Formula, Space group, experiment, Method, Remark, ω_max(Γ) [cm⁻¹]
Nb2WMo2, C2/m, -, PET-MAD-S 1.6 (machine-learned potential), without LO-TO splitting, 210
BiSb3S3Te3, Cm, -, SevenNet-0+D3(BJ) (machine-learned potential), without LO-TO splitting, 232
ZnGeN2, R3m, "ZnGeN2 (Pna21): highest zone-centre phonon 785.9 cm⁻¹ (single crystal, polarized micro-Raman)", PBEsol, without LO-TO splitting, 770
TiMoGe2, P-6m2, -, PBE, without LO-TO splitting, 308
MnFeNi, I4mm, -, MEAM (force field), without LO-TO splitting, 245
Mg2AsI, R3m, -, PBEsol, without LO-TO splitting, 344
CoPt2Ni, Pmmm, -, EAM (force field), without LO-TO splitting, 245
CoCu, C2/m, -, EAM (force field), without LO-TO splitting, 303
ZrSiC2, R3m, -, PET-OMat-S (machine-learned potential), without LO-TO splitting, 750
CoNiB, Ima2, -, SevenNet-l3i5 (machine-learned potential), without LO-TO splitting, 531
MgSiO3, C2/m, "MgSiO3 (R-3): highest zone-centre phonon 802 cm⁻¹ (powder, 293 K, Raman spectroscopy)", PBE, without LO-TO splitting, 1006
Ge3C, P-6m2, -, PBEsol, without LO-TO splitting, 809
YSc2AlN4, C2/m, -, PET-OMAD-S (machine-learned potential), without LO-TO splitting, 657
TiNbSiGe, Cm, -, PBE, without LO-TO splitting, 371
InGa2Sb3, Imm2, -, PET-MAD-S 1.6 (machine-learned potential), without LO-TO splitting, 213
In4AlP2As3, I-4m2, -, PBEsol, without LO-TO splitting, 351